Computed values

Compound & Symmetry & Case & Theory & Remark & Result & lab value \\
\hline
zircon-type lanthanum orthovanadate & - & vanadium-site platinum, Pt doping level: 25% & DFT (r2SCAN) & - & net magnetic moment of the simulation cell (spin only) 1 Bohr magnetons; highest spin magnetic moment among all atomic sites 0.335 Bohr magnetons & - \\
L12 Fe3Pt & - & platinum-site magnesium, 1 out of 8 & PBEsol+DMFT & - & maximum long-time d-shell magnetic moment in the paramagnetic phase 2.270 Bohr magnetons; maximum short-time (τ = 0) d-shell moment 2.625 Bohr magnetons & - \\
TiNb3Mo4 & Pmmm, no. 47 & - & DFT-PBEsol & - & formation energy -0.11 eV atom⁻¹ & - \\
Hf4AlP & I422, no. 97 & hafnium-site titanium, 1 out of 16 & WC & - & electronic density of states near the Fermi level (within about 0.4 eV) 0.524 states/eV per atom & - \\
ordered Si0.5Ge0.5 & P4122, no. 91 & silicon-site antimony, 1 out of 32 & DFT (r2SCAN) & - & length of lattice vector a 5.562 angstrom; c-axis length 5.568 angstrom; average nearest-neighbor distance at the 4-coordinate dopant site 2.599 angstrom; per-atom volume change ΔV/V0 0.814 % & - \\
InAlSe3 & Cc, no. 9 & - & DD-r²SCANH & - & calculated energy band gap 2.49 eV & - \\
YGa4 & Imma, no. 74 & (100) face, 6.6 Å thick layer & DFT (r2SCAN) & - & calculated energy band gap 0.00 eV & - \\
Fe2PtNi6 & C2/m & - & EAM (force field) & - & Hill shear modulus 64.85 GPa; E_Hill 173.6 GPa; Poisson's ratio (Hill) 0.338; longitudinal wave speed cL in a polycrystal 4.944 km s⁻¹; transverse acoustic velocity vT in polycrystalline form 2.445 km s⁻¹; Debye temperature from elastic constants 365.1 K & - \\
CaIn2Ge2 & P-3m1, no. 164 & (11-20) face, 4.4 Å thick layer & DFT (r2SCAN) & - & ionization potential 4.45 eV & - \\
MoSi2-type Ti2Pd & - & titanium-site iridium, 1 out of 18 & hybrid DFT (HSE06) & - & electronic density of states near the Fermi level (within about 0.4 eV) 0.553 states/eV per atom & - \\
Sr6S5Se & C2/m, no. 12 & - & hybrid DFT (HSE06) & - & length of lattice vector a 7.441 angstrom; b 12.89 angstrom; c-axis length 7.440 angstrom; density ρ 3.777 g/cc; average nearest-neighbour interatomic distance 3.008 angstrom; angle β between the conventional lattice vectors a and c 109.5 deg & - \\
NaRuO3 & C2/m & - & MACE-MPA-0 (machine-learned potential) & doubtful: it relaxed to a cell whose proportions differ from the given one's by over 8% & Debye temperature from elastic constants 317.7 K & - \\
ordered In0.625Ga0.375Se & P3m1, no. 156 & indium-site silicon (site 5 of 5), 1 out of 15 & r²SCAN+D3(BJ) & doubtful & net magnetic moment of the simulation cell (spin only) 0.251 Bohr magnetons; highest spin magnetic moment among all atomic sites 0.040 Bohr magnetons & - \\
HfMoCr4 & F-43m, no. 216 & neutral chromium-site vacancy, vs. pure elements, 24 atoms/cell & DFT (r2SCAN) & - & energy of formation 2.47 eV & - \\
LaPtPdGa2 & P4/nmm, no. 129 & (100) face, 8.6 Å thick layer & hybrid DFT (HSE06) & - & work function φ 3.89 eV & - \\
SrMg4Pd2 & P42/mnm, no. 136 & neutral palladium-site vacancy, supercell size: 28 atoms & hybrid DFT (HSE06) & - & electronic density of states near the Fermi level (within about 0.4 eV) 0.383 states/eV per atom & - \\
ordered In0.5Ga0.5P0.25As0.75 & Pm, no. 6 & arsenic-site silicon (site 6 of 6), 1 out of 12 & hybrid DFT (HSE06) & doubtful: it includes the strain energy of another functional's geometry & substitutional energy 1.84 eV & - \\
Rh4Co & I4/m, no. 87 & - & HISS & - & magnetic moment 1.13 μB/atom & - \\
WAlO4 & Cmmm, no. 65 & tungsten-site rhenium, 1 out of 4 & WC & - & net magnetic moment of the simulation cell (spin only) 0.996 Bohr magnetons & - \\
Pd5Se & C2/m & (100) surface, 3.8 Å film & DFT (LDA) & - & electronic density of states near the Fermi level (within about 0.2 eV) 1.485 states/eV per atom & - \\
InGeTe3 & R-3, no. 148 & 2D form, 1-layer slab & r²SCAN+D3(BJ) & doubtful & harmonic average of the effective mass of holes over crystal directions 0.276 m_e & - \\
tin monoarsenide (SnAs) & I4mm, no. 107 & (100) face, 4.0 Å thick layer & DFT-PBEsol & - & electronic density of states near the Fermi level (within about 0.2 eV) 0.742 states/eV per atom & - \\
MgPt2In & I4/mmm, no. 139 & neutral magnesium-site vacancy, vs. pure elements, 32 atoms/cell & PET-MAD-S 1.6 (machine-learned potential) & - & energy of formation 1.87 eV & - \\
Mg14CrGa & P-6m2, no. 187 & neutral magnesium-site vacancy (next to 2 Ga and 10 Mg), vs. pure elements, 32 atoms/cell & hybrid DFT (HSE06) & doubtful: it includes the strain energy of another functional's geometry & energy of formation 0.92 eV & - \\
Sr5AgZn4 & P4/mmm, no. 123 & (101) face, 14.9 Å thick layer & DFT-PBEsol & - & average nearest-neighbour interatomic distance 3.135 angstrom; vertical distance between the film's topmost and bottommost nuclei 13.94 angstrom; shortest nearest-neighbor distance 2.594 angstrom & - \\
BaCoSO & P21/m & - & DFT (r2SCAN) & - & highest spin magnetic moment among all atomic sites 2.271 Bohr magnetons & BaCoSO (orthorhombic, BaZnSO type, Cmcm): ordered moment 3.017 μB (single crystal, for Co, 100 K, neutron Laue diffraction refinement) \\
TlCuF3 & I4/mcm, no. 140 & neutral copper-site vacancy, vs. pure elements, 30 atoms/cell & DFT (r2SCAN) & doubtful & energy of formation 2.47 eV & - \\
γ-molybdenum monocarbide & - & carbon-site nitrogen, 1 out of 18 & DFT (r2SCAN) & - & electronic density of states near the Fermi level (within about 0.4 eV) 0.187 states/eV per atom & - \\
Au5Ag4Zn4 & I4/m, no. 87 & (110) face, 14.2 Å thick layer & DFT-PBEsol & - & calculated energy band gap 0.00 eV & - \\
PbCd5S6 & Pm, no. 6 & neutral sulfur-site vacancy (site 4 of 6), vs. pure elements, 24 atoms/cell & DFT-PBEsol & - & energy of formation 2.75 eV & - \\
InSbTe4 & C2/m, no. 12 & (010) face, 6.5 Å thick layer & DFT (LDA) & - & E_vac − E_CBM 4.86 eV & - \\
AgNiO2 & C2/m & (100) surface, 5.2 Å film & DFT-PBEsol & - & E_vac − E_CBM 5.22 eV & - \\